Simulation summary

Crystal & Space group & System & lab value & Theory & Remark & Calculated E$_{gap}$ [eV] \\
\hline
PbBi$_{6}$O$_{12}$ & P-1, #2 & - & - & DFT-HSE06 & - & 1.7 \\
CsIn$_{3}$Te$_{4}$ & C2/c, #15 & - & - & HSEsol & - & 1.6 \\
NaSb & P2$_{1}$/c, #14 & - & band gap 0.8 eV (monoclinic, approximate) & r2SCAN+rVV10 & - & 0.7 \\
Pt$_{5}$AgP & P4/mmm, #123 & - & - & DFT-HSE06 & - & 0.0 \\
aluminum hydride (AlH$_{3}$) & R-3c, #167 & - & optical gap 3.72 eV (powder, UV-vis diffuse reflectance absorption edge) & an optimally tuned hybrid & - & 4.7 \\
gamma-tantalum oxynitride & - & - & band gap 2.03 eV (powder, optical) & DFT-HSE06 & - & 3.4 \\
ZnInNS & P3m1, #156 & - & - & DFT-HSE06 & - & 1.0 \\
zinc germanium arsenide (ZnGeAs$_{2}$) & P-4m2, #115 & - & ZnGeAs2 (I-42d): band gap 1.15 eV & DFT-HSE06 & - & 0.2 \\
YZr2Co2NiSb3 & Imm2 & - & - & DFT-HSE06 & - & 1.2 \\
BaCuBSe3 & P21 & - & - & DFT-HSE06 & - & 3.0 \\
ScGaO3 & R3c & - & - & G0W0 with spin-orbit coupling & - & 6.2 \\
NaLi$_{2}$BaYCd$_{2}$Sb$_{4}$ & P2$_{1}$/m, #11 & - & - & DFT-HSE06 & - & 0.7 \\
barium stannate (BaSnO$_{3}$) & P6$_{3}$/mmc, #194 & - & BaSnO3 (perovskite, Pm-3m): band gap 3.1 eV & DFT-HSE06 & - & 3.7 \\
lutetium tungstate (Lu$_{2}$W$_{3}$O$_{12}$) & Pba2, #32 & - & - & r2SCANh & - & 5.6 \\
LiTiPtIn & F-43m & - & - & DFT-HSE06 & - & 0.0 \\
Lu$_{3}$Au$_{3}$Sb$_{4}$ & I-43d, #220 & - & - & DFT-HSE06 & - & 1.0 \\
delafossite AgScO$_{2}$ & R-3m, #166 & - & optical gap 3.8 eV (powder, diffuse reflectance) & DFT-HSE06 & - & 3.5 \\
Zr$_{9}$Ru & P4/m, #83 & - & - & DFT-r2SCAN & - & 0.0 \\
ZnGaGeN3 & P21 & - & ZnGaGeN3 (alloy, P63mc): band gap 3.03 eV (diffuse reflectance) & DFT-HSE06 & - & 3.2 \\
YNb3O6 & R32 & - & - & DFT-HSE06 & - & 2.1 \\
Tb6BeI12 & R-3 & - & - & DFT-HSE06 & 4f levels left out & 0.9 \\
Cs3PO4 & Pnma & - & - & DFT-r2SCAN & - & 4.3 \\
germanium dioxide (GeO$_{2}$) & C2/m, #12 & - & GeO2 (amorphous): optical gap 5.63 eV & B3LYP & - & 4.9 \\
zinc-blende gallium nitride & F-43m, #216 & - & band gap 3.3 eV (cubic) & DFT-r2SCAN & - & 2.1 \\
Dy2MgTa2WN6 & Cmcm & - & - & DFT-HSE06 & 4f levels left out & 1.0 \\
scandium(III) sulfide (Sc$_{2}$S$_{3}$) & C2/m, #12 & - & Sc2S3 (Fddd): band gap 2.53 eV (powder, diffuse reflection spectroscopy) & DFT-HSE06 & - & 1.7 \\
Be$_{3}$GeP$_{2}$Te$_{2}$ & P-4m2, #115 & - & - & DFT-HSE06 & - & 1.5 \\
MgIn$_{2}$SnAs$_{4}$ & I-42m, #121 & - & - & G0W0 with spin-orbit coupling & - & 0.9 \\
Ra$_{2}$TiSnO$_{6}$ & Fm-3m, #225 & - & - & DFT-HSE06 & - & 4.3 \\
TaB & Fm-3m & no spin & TaB (Cmcm): band gap 0 eV (a metal, no gap) & DFT-r2SCAN & - & 0.0 \\
SiC3 & P63mc & - & - & DFT-r2SCAN & - & 0.9 \\
digallium pentatelluride (Ga$_{2}$Te$_{5}$) & Pnnm, #58 & - & Ga2Te5 (I4/m): smallest direct gap 1.36 eV (film, optical absorption corrected for scattering) & DFT-HSE06 & - & 1.5 \\